Calculated properties

Formula, Space group, System, measured, Theory, Remark, Result
trigonal ordered HgS0.5Se0.5, P3m1, -, -, Stillinger-Weber (force field), -, elastic constant C44 19.19 GPa; Poisson's ratio (Hill average) 0.340; longitudinal speed of sound in a polycrystal 3.313 km/s; transverse speed of sound in a polycrystal 1.631 km/s; elastic Debye temperature 182.8 K
PbTiO3, P4mm, at 4 GPa, "PbTiO3 (P4mm) at ambient pressure: density 7.9 g/cm³ (single crystal); PbTiO3 (P4mm) at ambient pressure: a = 3.899, c = 4.15 Å (298 K, diffraction)", PBEsol, -, lattice constant a 3.872 Å; lattice constant c 3.988 Å; density 8.415 g/cm³; mean distance to the nearest neighbour 2.013 Å; shortest distance from Pb to its first shell of neighbours 2.554 Å; longest distance from Pb to its first shell of neighbours 2.753 Å
tetragonal BaO2, I4/mmm, +4.5% shear strain between [110] and [001], "unstrained BaO2 (I4/mmm): highest zone-centre phonon 843 cm⁻¹ (powder, Raman)", PBEsol, without LO-TO splitting, top optical phonon 915 cm-1
WTaAl2, P4/mmm, -, -, PET-OMAD-S (machine-learned potential), without LO-TO splitting, top optical phonon 321 cm-1
GaBP2, P3m1, -, -, LDA, -, elastic Debye temperature 624.8 K
cubic Be2C, Fm-3m, (001) plane strained biaxially by -3%, -, PET-OMat-S (machine-learned potential), -, "energy relative to the unstrained cell 22.49 meV/atom; mean in-plane stress, positive in tension -18.34 GPa"
rock-salt MgS, -, -, highest zone-centre phonon 240 cm⁻¹ (infrared spectroscopy), PET-OMAD-S (machine-learned potential), without LO-TO splitting, top optical phonon 250 cm-1
epsilon-Ti2N, -, +1.6% [110] uniaxial strain, -, CHGNet 0.3.0 (machine-learned potential), -, "energy relative to the unstrained cell 1.994 meV/atom; uniaxial stress, positive in tension 3.113 GPa"
rhombohedral ordered Ga0.5Al0.5N, R3m, -, -, PET-OMAD-S (machine-learned potential), -, volume 10.9 Å³/atom
tetragonal GaAl2P2As, I-4m2, -, -, PBEsol, -, lowest optical phonon at the zone centre (negative if imaginary) 90.92 cm⁻¹; mean lattice thermal conductivity at 300 K 38.31 W/(m K); lattice thermal conductivity across the c axis at 300 K 43.16 W/(m K); mean lattice thermal conductivity at 300 K with a single isotope of each element 39.10 W/(m K)
trigonal GaCaSiH, P3m1, -, -, PET-MAD-S 1.6 (machine-learned potential), -, energy of formation -0.46 eV/atom
cubic Cr3V, Fm-3m, -, -, PBEsol, doubtful, energy of mixing from V and Cr in the Im-3m structure -68.71 meV/atom